tetragonal PdSi (palladium monosilicide) in No. 129 by LDA -> volume 13.8 Å³/atom [lab value: PdSi (Pnma): volume = 14.51 Å³/atom (diffraction)]